* B2PN (P-4m2), -1.6% biaxial strain in the (001) plane: PET-OMat-S (machine-learned potential) lowest ω_opt(Γ) (< 0 if imaginary) 393.0 1/cm
* gold dioxide (AuO2) (R-3m): r²SCAN+rVV10 crystallographic density Dx 10.27 g/cm³, mean nearest-neighbour (NN) spacing 2.099 Å, cell parameter a 3.330 Å, lattice parameter c 11.56 Å, minimum Au–neighbor distance d_min 2.099 Å
* zinc blende aluminum nitride, +1% biaxial strain in the (111) plane: PW91 static dielectric constant ε0 8.7 [measured: AlN (F-43m): static permittivity = 8.07 (film, from the ellipsometric dielectric function)]
* SnGeSeS3 (P1), -0.5% uniaxial strain along [001]: DFT (PBEsol) total energy per atom referenced to zero strain 0.076 meV atom⁻¹, uniaxial tensile stress (negative in compression) -0.149 GPa
* AlB3N4 (Pmm2): vdW-DF (remark: doubtful: it includes the strain energy of another functional's geometry) formation enthalpy -1.08 eV/atom
* HfSSe (P3m1): DFT-LDA formation enthalpy -1.52 eV/atom
* ordered W0.5Mo0.5Te2 (P2_1/m): DFT (PBE) electronic DOS in a window of about ±0.4 eV centered on the Fermi energy 0.332 states/eV per atom
* Cd3S2Se (P2/m), -2.4% biaxial strain in the (001) plane: DFT (PBEsol) first-shell Cd bond distance (max.) 2.773 Å, lattice strain perpendicular to the (001) planes 2.336 %
* ScNbIr6B (F-43m): DFT (PBE) computed energy gap 0.00 eV
* CaPbPBr (Pmm2): AM05 V/N 38.6 Å^3/atom
* Fe3GaC (Pm-3m): PET-OMat-S (machine-learned potential) lowest ω_opt(Γ) (< 0 if imaginary) 157.0 1/cm
* Si4C (C2/m), at 9 GPa: DFT (PBEsol) V/N 14.9 Å^3/atom